DFT results

IrAl5 (space group Pmmm) | HISS | average volume per atom: 15 Å³/atom
RbKNaSb (space group P63mc) | rSCAN | average volume per atom: 40 Å³/atom
Ti3TaAl4 (space group C2/m) | HSE06 | average volume per atom: 16 Å³/atom
CaOsPtSi2 (space group I-4m2) | PBEsol | average volume per atom: 17 Å³/atom
Cu2CdGeS3Se (space group Cm) | HSE06 | average volume per atom: 21 Å³/atom
Ba2MgS3 (space group P-3m1) | HSE06 | average volume per atom: 27 Å³/atom
Hg3SeTe2 (space group P3m1) | PBEsol | average volume per atom: 33 Å³/atom
silica (space group Pna21) | PET-OMAD-S (machine-learned potential) | average volume per atom: 15 Å³/atom; vs experiment: SiO2 (P3121): volume 12.62 Å³/atom (diffraction)
CuPd5As (space group P4/mmm) | r2SCAN | average volume per atom: 15 Å³/atom
ScInF6 (space group Fm-3m) | HSE06 | average volume per atom: 17 Å³/atom
Zr3MnO (space group Pm-3m), under uniaxial strain of -2% in the [110] direction | PBEsol | average volume per atom: 17 Å³/atom
Ti2Co3NiAl6 (space group I4mm), at p = 6 GPa | optB88-vdW | average volume per atom: 13 Å³/atom
Fr2ZnF4 (space group I4/mmm) | HSE06 | average volume per atom: 20 Å³/atom
CaAg2Ga3 (space group P6/mmm) | HSE06 | average volume per atom: 20 Å³/atom
B2Al4P3As3 (space group P3m1) | r2SCAN | average volume per atom: 19 Å³/atom
molybdenum diphosphide (space group C2/m), (001)-plane biaxial strain: +3% | r2SCAN | average volume per atom: 15 Å³/atom
W2Mo2S7Se (space group P3m1) | r2SCAN+D3(BJ) | average volume per atom: 18 Å³/atom
LaZr2N3 (space group I4/mmm) | r2SCAN+SOC | average volume per atom: 14 Å³/atom
MgCoMn3O8 (space group P63mc) | PBEsol (remark: not the ground state) | average volume per atom: 10 Å³/atom
calcium orthogermanate (space group Pbam) | SevenNet-0 (machine-learned potential) | average volume per atom: 12 Å³/atom; vs experiment: Ca2GeO4 (Pnma): volume 14.46 Å³/atom (295 K, diffraction)
HgNi (space group Pm-3m), (001)-plane biaxial strain: -1.5% | vdW-DF2 | average volume per atom: 18 Å³/atom; vs experiment: unstrained HgNi (P4/mmm): volume 13.98 Å³/atom (diffraction)
Ni2AuIn (space group P4/mmm) | r2SCAN | average volume per atom: 14 Å³/atom
Mg2Cd3S4Se (space group R3m) | HSE06 | average volume per atom: 25 Å³/atom
Ag2HgGeS2TeSe (space group P1) | MACE-MPA-0 (machine-learned potential) | average volume per atom: 27 Å³/atom
GaIn4As3P2 (space group R3m), at p = 2 GPa | PBE0 | average volume per atom: 25 Å³/atom
CaAu2In (space group Fm-3m) | TPSS | average volume per atom: 21 Å³/atom
orthorhombic CsSnBr3 (space group Pnma) | rev-vdW-DF2 | average volume per atom: 37 Å³/atom
barium orthoplumbate (space group Pbam) | r2SCAN-L | average volume per atom: 18 Å³/atom; vs experiment: Ba2PbO4 (I4/mmm): volume 17.53 Å³/atom (diffraction)
Ge5C (space group P21), under uniaxial strain of +1.5% in the [010] direction | HSE06 | average volume per atom: 17 Å³/atom
Pd (space group Fm-3m), -1.5% biaxial strain in the (111) plane | TPSS | average volume per atom: 15 Å³/atom; vs experiment: unstrained Pd (Fm-3m): volume 14.75 Å³/atom (diffraction)
K3AlGa2O6 (space group C2/m) | CAM-B3LYP | average volume per atom: 12 Å³/atom
Sc2CuZn3 (space group R-3m) | r2SCAN | average volume per atom: 16 Å³/atom